As measured, MnRhP (P-62m) has a bulk modulus of 213.5 GPa (high-pressure X-ray diffraction). With r2SCAN, we obtain for MnRhP (P-62m) a volume scaling exponent of the magnetic moment of 0.72 and a K of 169 GPa.
Calculations on CrCoNi6 (Amm2) with r2SCAN yield a volume scaling exponent of the magnetic moment of 1.38 and a K of 198 GPa.